Simulation summary

crystal  symmetry  system  functional  remark  result  observed
HfSiC2  P63mc, hexagonal  +1.6% biaxial strain in the (0001) plane  WC  -  harmonic average of the effective mass of holes over crystal directions 0.519 m0  -
TaWCN  P3m1  -  DFT (PBE)  doubtful  average band velocity magnitude at E_F 4.267 10⁵ m/s  -
Os2P2NCl  Pc  -  PW91  doubtful: it includes the strain energy of another functional's geometry  heat of formation 0.11 eV/atom  -
ordered Cd0.5Zn0.5SnO2  P4mm, tetragonal  -  SevenNet-0+D3(BJ) (machine-learned potential)  -  heat of formation -1.18 eV/atom  -
ordered TlGaSe0.5Te1.5  Cmmm, orthorhombic  -  DFT (PBEsol)  -  calculated density 7.347 g/cm^3; mean nearest-neighbour distance 2.759 angstrom; unit-cell edge length a 11.61 angstrom; lattice parameter b 11.78 angstrom; lattice parameter c 6.678 angstrom  -
ordered Sc0.5Al0.25In0.25N  Pmm2, orthorhombic  -  DFT (PBEsol)  -  unit-cell edge length a 3.138 angstrom; lattice parameter b 4.472 angstrom; lattice parameter c 6.223 angstrom; calculated density 5.471 g/cm^3; mean nearest-neighbour distance 2.168 angstrom; shortest N–X distance (X in the first shell) 2.119 angstrom  -
MnCoPtNi  Pmm2, orthorhombic  -0.5% biaxial strain in the (100) plane  DFT (PBEsol)  -  cell volume per atom 12.2 Å^3/atom  -
ordered Cd0.5Zn0.5Br2  -  isolated sheet  DFT (PBEsol)  -  E_vac − E_CBM 3.63 eV  -
BaPd2As2  P4/mmm, tetragonal  -  vdW-DF-cx  doubtful: it includes the strain energy of another functional's geometry  heat of formation -0.77 eV/atom  -
PbGeMo2Te6  R3, rhombohedral  +3% biaxial strain in the (0001) plane, other dimensions held  rev-vdW-DF2  -  average DOS within approximately ±0.2 eV of the Fermi level 0.450 states/eV per atom; spin polarization around the Fermi energy 80.19 %; maximum local spin moment 1.910 μB; energy relative to the unstrained structure 16.21 meV atom⁻¹; average of the two in-plane principal stresses (tension taken as positive) 2.810 GPa  -
ordered In0.5Ga0.5Se  -  isolated sheet  PBE+D3(BJ)  doubtful  VBM depth below vacuum 6.04 eV  -
Mo2SSe3  -  sheet, +2% uniaxial strain in its plane, at right angles to a shortest lattice vector  DFT (PBEsol)  -  energy relative to the unstrained structure 4.002 meV atom⁻¹; 2D uniaxial stress σ (positive in tension) 2.216 N/m  -
NaCl-type ZnTe  -  -  PET-OMAD-S (machine-learned potential)  -  longitudinal wave velocity of the polycrystalline aggregate 3.494 km s⁻¹; polycrystalline transverse sound velocity 1.757 km s⁻¹; Debye temperature from elastic wave velocities 207.3 K  ZnTe (F-43m): longitudinal speed of sound = 3.8 km/s (298 K), Debye temperature = 225.3 K (from elastic constants, ultrasonic elastic constants at low temperature)
TiIrO4  Cmmm  -  MACE-MPA-0 (machine-learned potential)  without LO-TO splitting  highest-frequency Γ mode without LO–TO splitting 664 cm^-1  -
ordered ReS1.5Se0.5  P3m1, trigonal  -  DFT (PBE)  doubtful: it includes the strain energy of another functional's geometry  heat of formation -0.24 eV/atom  -
ordered PdGe0.5Si0.5  Pmn21, orthorhombic  -0.75% uniaxial strain along [001]  DFT (PBEsol)  -  average DOS within approximately ±0.2 eV of the Fermi level 0.243 states/eV per atom; energy relative to the unstrained structure 0.279 meV atom⁻¹; axial stress under uniaxial loading (tensile positive) -0.721 GPa  -